Calculated properties

- TiGe2O6 (space group C2): PBE+U (remark: doubtful) hole effective mass (harmonic mean over directions) 4.726 m_0
- matlockite (PbFCl) (space group P4/nmm), (100) surface, 8.1 Å film: HSE06@PBE computed E_gap 4.91 eV [measured: bulk PbFCl (P4/nmm): band gap = 5.2 eV (single crystal, reflection spectroscopy)]
- CdCl2-type CoCl2 (space group R-3m), sheet, 2 layers: r2SCAN+rVV10 EA 5.40 eV
- antifluorite Na₂Se(110) surface (space group Fm3̄m), 19.3 Å film: HSE06@PBE computed minimum direct energy gap 2.916 eV
- In₂AlN₃ (space group Cmc2₁), point defect Hᵢ⁰, 24-atom cell, from the pure elements: LDA (remark: doubtful: it includes the strain energy of another functional's geometry) E_f 0.92 eV
- ordered Sn₀.₅Ge₀.₅(010) surface (space group Imm2), 13.1 Å film, hydrogen-capped: PBEsol EA 4.08 eV
- TiSiN₂O (space group Cc): PBE volume per atom 14.4 Å³ per atom
- WMoSe₂Te₂ (space group P3m1), point defect Bi_Se (site 1 of 4), 1 in 16: optB86b-vdW (remark: doubtful: the moment doesn't fit the electron count, so bands are partly filled on this k-mesh) M_tot per cell 0.674 μB, highest spin moment of any atom 0.150 μB
- Sc₂MnGeTe₅ (space group P3m1), point defect V_Te⁰ (site 3 of 5), 36-atom cell: rev-vdW-DF2 (remark: doubtful: the moment doesn't fit the electron count, so bands are partly filled on this k-mesh) M_tot per cell 18.22 μB, highest spin moment of any atom 4.046 μB
- Fe₃Co₄ (space group I4mm), point defect Pd_Co (site 3 of 4), 25% Pd: PBEsol lattice parameter a 2.764 angstrom, cell length c 21.12 angstrom, ⟨dNN⟩ (dopant site, 8-fold coordination) 2.620 angstrom, relative change in mean atomic volume 6.325 %
- TiMo₃CN (space group Imm2): PET-OMAD-S (machine-learned potential) (remark: without LO-TO splitting) highest phonon wavenumber at q = 0 (without LO–TO splitting) 686 1/cm
- ordered W₀.₅Mo₀.₅Si₂(010) surface (space group Cmmm), 3.9 Å film: PBEsol average nearest-neighbor distance 2.493 angstrom, geometric slab thickness excluding atomic radii 2.453 angstrom, minimum interatomic distance 2.453 angstrom